Within revPBE, hexagonal niobium disilicide (remark: doubtful: it includes the strain energy of another functional's geometry) is found to have an energy of formation of -0.5 eV/atom. Measurements on it find a formation enthalpy of -32.1 kcal/mol, or -0.464 eV/atom (298 K).

Within PET-OMat-S (machine-learned potential), In2Ni3Sb2 [C2/m, monoclinic] is found to have an energy of formation of -0.2 eV/atom.

vacancy-ordered double perovskite cesium hexachlorotellurate(IV) [Fm-3m, cubic] was studied in PBEsol, where its energy of formation equals -1.4 eV/atom.

Within LDA, CsCl-type GaIr is found to have an energy of formation of -0.4 eV/atom. When it is measured, the formation enthalpy is -86.6 kJ/mol (298 K, direct synthesis calorimetry).

ordered In0.5Ga0.5Sb [Cm, monoclinic] was studied in PBEsol, where its energy of formation equals -0.1 eV/atom.

WGeSi [I4mm, tetragonal] was studied in LDA, where its energy of formation equals -0.2 eV/atom.

Ti4LaSr2NaO12 [P-42m, tetragonal] was studied in MACE-MPA-0 (machine-learned potential), where its energy of formation equals -3.2 eV/atom.

NiCoB2 [P2_1/m, monoclinic] was studied in SevenNet-l3i5 (machine-learned potential), where its energy of formation equals -0.3 eV/atom.

Within PET-OMat-S (machine-learned potential), NiPdSi2 [Pmmn, orthorhombic] is found to have an energy of formation of -0.4 eV/atom.

yttrium monoaluminate [R32, rhombohedral] was studied in PBE, where its energy of formation equals -3.1 eV/atom. Experiment gives YAlO3 (perovskite, Pnma) a formation enthalpy of -1813.4 kJ/mol (298 K).

Within PBEsol, Cu4Co [C2/m, monoclinic] is found to have an energy of formation of 0.1 eV/atom.

Within r2SCAN+D3(BJ), a sheet of BiSb3Se3Te3 [Cm, monoclinic] (1L) is found to have an energy of formation of -0.2 eV/atom.

Sr3CdIn2Al6Sb3 [P31m] was studied in PBE+rVV10L (remark: doubtful: it includes the strain energy of another functional's geometry), where its energy of formation equals -0.2 eV/atom.

TaSiC2 [R3m, rhombohedral] was studied in PBE (remark: doubtful: it includes the strain energy of another functional's geometry), where its energy of formation equals 0.1 eV/atom.

Within MACE-MPA-0 (machine-learned potential), ordered Si1.5Ge0.5C [P2_1, monoclinic] is found to have an energy of formation of 0.1 eV/atom.

Within SCAN, Ta3NbO10 [Amm2] (remark: doubtful: it includes the strain energy of another functional's geometry) is found to have an energy of formation of -3.0 eV/atom.

Within PBE+D3(BJ), SnVS4 [C2/m, monoclinic] is found to have an energy of formation of -0.7 eV/atom.

Within r2SCAN, RuB2 [Pmmn] is found to have an energy of formation of -0.3 eV/atom.

Within LAK, a sheet of carborundum [P-6m2, hexagonal] (1L) (remark: doubtful: it includes the strain energy of another functional's geometry) is found to have an energy of formation of 0.2 eV/atom.

HfTiN [Cmmm] was studied in PET-MAD-S 1.6 (machine-learned potential), where its energy of formation equals -1.4 eV/atom.

Within r2SCAN, B3Al2As5 [C2, monoclinic] is found to have an energy of formation of -0.2 eV/atom.

NiRuGeSi [P2_1, monoclinic] was studied in PBE, where its energy of formation equals -0.4 eV/atom.

Within PBE+D3(BJ), Ga6In6P9SbAs2 [Pm, monoclinic] (remark: doubtful: it includes the strain energy of another functional's geometry) is found to have an energy of formation of -0.2 eV/atom.

Within rev-vdW-DF2, a sheet of tantalum disulphide [R-3m, rhombohedral] (1L) is found to have an energy of formation of -1.2 eV/atom.